Calculated properties

[r²SCAN] PtIrLa [Imma]: near-Fermi-level density of states (DOS, window half-width ≈ 0.2 eV) = 0.642 states/eV per atom, direction-averaged Drude plasma frequency = 3.811 eV, mean ρ0 × λ over crystal directions = 14.42 10⁻¹⁶ Ω m²
[r2SCAN+SOC] vanadium aluminium carbide [R3̄m]: near-Fermi-level density of states (DOS, window half-width ≈ 0.2 eV) = 0.856 states/eV per atom, ⟨vF⟩ = 2.485 10⁵ m/s
[r²SCAN] Sr₂SeH₂ [I4/mmm], shear strain of +4.5% between the [110] and [001] directions: static k value = 12.5
[PET-OMat-S (machine-learned potential)] AlCo₂Ge₂ [P3̄m1], +2% (0001) biaxial strain, out-of-plane dimension fixed: strain-induced change in total energy = 9.401 meV/atom, average in-plane stress (tensile positive) = 5.186 GPa
[PET-OMat-S+D3(BJ) (machine-learned potential)] PtTi₃S₄Se₂Te₂ [P1] (remark: without LO-TO splitting): top zone-centre optical mode = 370 cm-1
[r²SCAN] Ta4GaGe [I422]: near-Fermi-level density of states (DOS, window half-width ≈ 0.4 eV) = 0.529 states/eV per atom, maximum zone-centre phonon frequency ω_max of the modelled cell = 304.7 cm-1
[r²SCAN] TiSi₃C₄ [P4̄m2], at 4 GPa: volume per atom = 10.8 Å^3/atom
[r²SCAN] CMo2 [P-3m1], -1.5% biaxial strain in the (10-10) plane: near-Fermi-level density of states (DOS, window half-width ≈ 0.2 eV) = 0.449 states/eV per atom, ⟨vF⟩ = 6.673 10⁵ m/s, strain-induced change in total energy = 10.11 meV/atom, average in-plane stress (tensile positive) = -8.994 GPa
[r²SCAN] CdPb₄TeSe₄ [I4/m]: enthalpy of formation = -0.62 eV per atom
[r2SCAN+SOC] IrPtW₂ [Amm2], constrained to the W₂PtAg lattice: near-Fermi-level density of states (DOS, window half-width ≈ 0.2 eV) = 0.732 states/eV per atom
[MS-B86bl] Ag₂Au₂CaBa [P3̄m1]: near-Fermi-level density of states (DOS, window half-width ≈ 0.2 eV) = 0.308 states/eV per atom
[MACE-MPA-0 (machine-learned potential)] YMgLa2 [Fm-3m]: volume per atom = 33.1 Å^3/atom
[r²SCAN] Cs2Cd2SnTe4 [C2/m]: reciprocal of the direction-averaged inverse hole effective mass = 0.843 m₀
[r2SCAN+D3(BJ)] β-GaS [P63/mmc]: volume per atom = 21.5 Å^3/atom [observed: volume 21.57 Å³/atom (diffraction)]
[PBEsol+DMFT] SnMnF₆ [P1̄] (remark: not the ground state): computed energy band gap = 4.52 eV
[PET-OMat-S+D3(BJ) (machine-learned potential)] orthorhombic barium metatitanate: volume per atom = 13.1 Å^3/atom [observed: volume 12.85 Å³/atom (diffraction)]
[optPBE-vdW] MoTa₇ [Cmmm], (010) plane strained biaxially by -0.8%: volume per atom = 17.9 Å^3/atom
[PBEsol] MnCu₂SbS₄ [I4̄2m]: near-Fermi-level density of states (DOS, window half-width ≈ 0.4 eV) = 0.332 states/eV per atom, spin polarisation in the vicinity of the Fermi level = 54.36 %, Voigt–Reuss–Hill shear modulus = 7.25 GPa, Young's modulus (Voigt–Reuss–Hill average) = 21.04 GPa, elastic stiffness constant C11 = 92.15 GPa, elastic stiffness constant C12 = 71.10 GPa
[optB88-vdW] AlCd₃ScO₆ [R3m], at 8 GPa: computed minimum direct energy gap = 0.859 eV
[v2-sregTM] W₂Ta [Cmmm]: near-Fermi-level density of states (DOS, window half-width ≈ 0.2 eV) = 0.438 states/eV per atom
[PBEsol] Mo₂TiSi₂C₅ [P3m1]: K0 = 216 GPa
[r²SCAN] MgSc2HfO6 [R3] (remark: without LO-TO splitting): top zone-centre optical mode = 676 cm-1
[r²SCAN] ZnCo₃Ca₂ [R3̄m]: lowest zone-centre optic mode frequency (negative when imaginary) = 120.2 cm-1
[r²SCAN] Ba4Tl3InBi4 [Cm]: enthalpy of formation = -0.75 eV per atom